rev-vdW-DF2 predicts that HfZr2S3Te3 in Cm (at 3 GPa) has a volume of 24.3 Å³/atom.
PBEsol predicts that L12 Mn3Ge in Pm-3m has a volume of 11.6 Å³/atom.
Experiment gives C4H6O2S2 (P-1) at ambient pressure a volume of 10.92 Å³/atom (153 K, diffraction). r²SCAN+D3(BJ) gives C4H6O2S2 in #2 (at a pressure of 6 GPa) a volume of 8.4 Å³/atom.
TM predicts that V3Te2Se2 in #12 (FM) has a volume of 19.5 Å³/atom.
r2SCAN gives TmCuGe (thulium copper germanide) in #186 (remark: doubtful) a volume of 19.1 Å³/atom.
Measurements on PtSe2 (P-3m1) find a volume of 20.18 Å³/atom (diffraction). PBEsol gives PtSe2 (platinum selenide) in #58 a volume of 20.5 Å³/atom.
PET-OMAD-S (machine-learned potential) predicts that intermetallic Nb3Mo13 in #38 has a volume of 15.7 Å³/atom.
r²SCAN+SOC gives HT-TiPtGe a volume of 15.5 Å³/atom.
PBEsol gives Ba2YFe3O8 in P4/mmm (-1.5% biaxial strain in the (100) plane) (remark: doubtful) a volume of 11.8 Å³/atom.
As measured, C6H2B2Cl2O4 (P-1) has a volume of 13.04 Å³/atom (100 K, diffraction). r²SCAN+D3(BJ)-ATM predicts that C6H2B2Cl2O4 in #2 has a volume of 12.9 Å³/atom.
LDA predicts that Al5SiS4 in #87 (at a pressure of 12 GPa) has a volume of 14.8 Å³/atom.
Measurements on unstrained AgGaO2 (Pna21) find a volume of 13.59 Å³/atom (293 K, diffraction). PBEsol gives α-AgGaO2 (ε_biax = +0.75% in the (0001) plane) a volume of 12.1 Å³/atom.
PBEsol gives intermetallic Ti3NbMn4 in #12 a volume of 13.0 Å³/atom.
SevenNet-l3i5 (machine-learned potential) gives intermetallic Fe6Co2Pt3Ni in #38 (ε_biax = +0.75% in the (100) plane) a volume of 12.8 Å³/atom.
In the lab, VSi2 (P6222) shows a volume of 12.82 Å³/atom (diffraction). MS-B86bl gives C40 VSi2 a volume of 12.6 Å³/atom.
As measured, Ge3Bi2Te6 (R3m) at ambient pressure has a volume of 28.37 Å³/atom (diffraction). r²SCAN+rVV10 gives Ge3Bi2Te6 in R3m (at 4 GPa) a volume of 27.8 Å³/atom.
r2SCAN gives Zr3PdSi3 (zirconium palladium silicide) in #12 (ε_biax = +4.5% in the (001) plane) a volume of 18.3 Å³/atom.
LC-ωPBE gives Sr2Ti2SnO8 (strontium titanium tin oxide) in #12 a volume of 13.8 Å³/atom.
PBEsol gives GaVSe4 (gallium vanadium selenide) in #1 a volume of 20.2 Å³/atom.
EAM (force field) gives intermetallic ZrNi5Ag2 in #139 a volume of 13.8 Å³/atom.
r2SCAN predicts that Ni2CuSn4 in R-3m (+2% biaxial strain in the (0001) plane) has a volume of 19.2 Å³/atom.
r²SCAN+D4 gives Ba2GaO4 (barium gallium oxide) in #139 a volume of 15.2 Å³/atom.
LDA gives Na2AlH5 (sodium aluminum hydride) in #123 (ε_biax = +2.4% in the (110) plane) a volume of 11.6 Å³/atom.
PBEsol gives HgZnSe2 (mercury zinc selenide) in #1 (Cm-type order, 58% pairs of dissimilar atoms) a volume of 25.5 Å³/atom.